Simulation summary

With hybrid DFT (HSE06), we obtain for N1 Nb1 O2 Sr1 (I4cm) (+1% uniaxial strain along [110]) (remark: without LO-TO splitting) a highest-frequency Γ mode without LO–TO splitting of 962 cm-1.
Calculations on Ti1 V3 (P4/nmm) with DFT-PBEsol (remark: without LO-TO splitting) yield a highest-frequency Γ mode without LO–TO splitting of 265 cm-1.
In the lab, NiSi (Pnma) shows a highest zone-centre phonon of 398 cm⁻¹ (film, Raman scattering at room temperature). With HSE03, we obtain for MnP-type nickel monosilicide (remark: without LO-TO splitting) a highest-frequency Γ mode without LO–TO splitting of 421 cm-1.
With hybrid DFT (HSE06), we obtain for ruthenium monosilicide (Pnma) (remark: without LO-TO splitting) a highest-frequency Γ mode without LO–TO splitting of 441 cm-1.
With DFT-PBEsol, we obtain for V3ZnC2 (P63/mmc) (remark: without LO-TO splitting) a highest-frequency Γ mode without LO–TO splitting of 710 cm-1.
With r²SCAN+D4, we obtain for Bi2TeO6 (Ccce) (on the lattice of Bi2SeO6) (remark: without LO-TO splitting) a highest-frequency Γ mode without LO–TO splitting of 809 cm-1.
With PET-OMat-S (machine-learned potential), we obtain for P2 Ru1 Sc6 (P-62m) (remark: without LO-TO splitting) a highest-frequency Γ mode without LO–TO splitting of 293 cm-1.
With SOGGA, we obtain for Mg3Er (Fm-3m) (remark: without LO-TO splitting) a highest-frequency Γ mode without LO–TO splitting of 234 cm-1.
In the lab, Li3VO4 (Pmn21) shows a highest zone-centre phonon of 884 cm⁻¹ (powder, infrared absorption). With AM05, we obtain for trilithium vanadate (I-42m) (remark: without LO-TO splitting) a highest-frequency Γ mode without LO–TO splitting of 824 cm-1.
Calculations on ordered In0.75Ga0.25Se0.75S0.25 (Cm) with r²SCAN+D3(BJ) (remark: without LO-TO splitting) yield a highest-frequency Γ mode without LO–TO splitting of 287 cm-1.
In experiments on unstrained ZnSiP2 (I-42d), the highest zone-centre phonon is 494 cm⁻¹ (optical phonon spectroscopy). Calculations on chalcopyrite-type zinc silicon diphosphide (+0.8% uniaxial strain along [100]) with DFT-PBEsol (remark: without LO-TO splitting) yield a highest-frequency Γ mode without LO–TO splitting of 481 cm-1.
With DFT-PBEsol, we obtain for Ca1 In2 Mg6 (P4/mmm) (remark: without LO-TO splitting) a highest-frequency Γ mode without LO–TO splitting of 249 cm-1.
Calculations on Hg1 Na2 S1 Se3 Sn1 (Cm) with DFT (r2SCAN) (remark: without LO-TO splitting) yield a highest-frequency Γ mode without LO–TO splitting of 326 cm-1.
Calculations on S4 W1 Zr1 (P2/m) with rVV10 (remark: without LO-TO splitting) yield a highest-frequency Γ mode without LO–TO splitting of 349 cm-1.
With DFT (r2SCAN), we obtain for Au1 Cl3 Cs1 K3 (Pm-3m) (-1.5% biaxial strain in the (111) plane) (remark: without LO-TO splitting) a highest-frequency Γ mode without LO–TO splitting of 166 cm-1.
With MACE-MPA-0+D3(BJ) (machine-learned potential), we obtain for K4 P2 Pt1 S8 (P-1) (remark: without LO-TO splitting) a highest-frequency Γ mode without LO–TO splitting of 572 cm-1.
With PET-MAD-S 1.6 (machine-learned potential), we obtain for ScHfZn4 (P4/mmm) (remark: without LO-TO splitting) a highest-frequency Γ mode without LO–TO splitting of 224 cm-1.
Calculations on Al1 Sn1 Te3 (P-31m) with r²SCAN+rVV10 (remark: without LO-TO splitting) yield a highest-frequency Γ mode without LO–TO splitting of 277 cm-1.
With N12, we obtain for AsTe3 (P4/mmm) (remark: without LO-TO splitting) a highest-frequency Γ mode without LO–TO splitting of 161 cm-1.
Calculations on NaGaO2 (R-3m) (+3% biaxial strain in the (0001) plane) with PET-OMat-S (machine-learned potential) (remark: without LO-TO splitting) yield a highest-frequency Γ mode without LO–TO splitting of 510 cm-1.
With hybrid DFT (HSE06), we obtain for NbRu2Al (Fm-3m) (+0.8% uniaxial strain along [001]) (remark: without LO-TO splitting) a highest-frequency Γ mode without LO–TO splitting of 312 cm-1.
With DFT-PBEsol, we obtain for Al1 Ga1 Se3 Sr1 Te1 (Aem2) (remark: without LO-TO splitting) a highest-frequency Γ mode without LO–TO splitting of 380 cm-1.
Calculations on Fe1 Ge1 Pt1 Rh1 (F-43m) with DFT-PBEsol (remark: without LO-TO splitting) yield a highest-frequency Γ mode without LO–TO splitting of 197 cm-1.
With vdW-DF2, we obtain for BaRh2GeAs (I4mm) (remark: without LO-TO splitting) a highest-frequency Γ mode without LO–TO splitting of 212 cm-1.
With DFT (r2SCAN), we obtain for C1 N1 Ti1 V1 (R3m) (at 5 GPa) (remark: without LO-TO splitting) a highest-frequency Γ mode without LO–TO splitting of 731 cm-1.
Calculations on Bi2 Ge1 S1 Tl4 (I-42m) with DFT (r2SCAN) (remark: without LO-TO splitting) yield a highest-frequency Γ mode without LO–TO splitting of 172 cm-1.
Calculations on ordered LiNbSe1.5S0.5 (P3m1) (+3% uniaxial strain along [11-20], other dimensions held) with hybrid DFT (HSE06) (remark: without LO-TO splitting) yield a highest-frequency Γ mode without LO–TO splitting of 410 cm-1.
Calculations on hcp Ag (P63/mmc) (+2.25% shear strain between [11-20] and [0001]) with PET-OMAD-S (machine-learned potential) (remark: without LO-TO splitting) yield a highest-frequency Γ mode without LO–TO splitting of 170 cm-1.
Calculations on Mg3 S4 Te2 Zn3 (P3m1) with DFT (r2SCAN) (remark: without LO-TO splitting) yield a highest-frequency Γ mode without LO–TO splitting of 403 cm-1.
In experiments on unstrained CoSi (P213), the highest zone-centre phonon is 420 cm⁻¹ (single crystal, infrared reflectivity). Calculations on B20 cobalt monosilicide (+2.4% uniaxial strain along [110]) with SG4 (remark: without LO-TO splitting) yield a highest-frequency Γ mode without LO–TO splitting of 443 cm-1.
With DFT-PBEsol, we obtain for Ru2 Ti1 Y1 (P4/mmm) (remark: without LO-TO splitting) a highest-frequency Γ mode without LO–TO splitting of 303 cm-1.
With DFT (r2SCAN), we obtain for Cs1 F6 Li1 Pd1 (P312) (remark: without LO-TO splitting) a highest-frequency Γ mode without LO–TO splitting of 606 cm-1.